Calculated properties

When ZrZn2 (P63/mmc) is calculated with optB86b-vdW, the average volume per atom is 16.9 Å³/atom. Experiment gives ZrZn2 (Fd-3m) a volume of 16.86 Å³/atom (diffraction).

We ran OFR2 on intermetallic AuIn (P6_3/mmc, No. 194) and found that its average volume per atom is 22.0 Å³/atom.

When Sc6Se12Te (R-3, No. 148) is calculated with SOGGA, the average volume per atom is 23.4 Å³/atom.

We ran PBEsol on magnesium cobalt germanide (MgCoGe) (P4/nmm, No. 129) and found that its average volume per atom is 15.1 Å³/atom.

When CuInSeSnTe3 (P1, No. 1) is calculated with PET-OMAD-S (machine-learned potential), the average volume per atom is 30.0 Å³/atom.

When SiSe2 (P6322) is calculated with r2SCAN+D3(BJ)-ATM, the average volume per atom is 33.5 Å³/atom. Measurements on SiSe2 (Ibam) find a volume of 28.25 Å³/atom (diffraction).

When wurtzite InAs (P63mc) (-1% uniaxial strain along [11-20]) is calculated with PBEsol, the average volume per atom is 27.9 Å³/atom. In experiments on unstrained InAs (F-43m), the volume is 27.79 Å³/atom (diffraction).

We ran HSE12s on Pb5SSe2Te2 (R3m, No. 160) and found that its average volume per atom is 30.7 Å³/atom.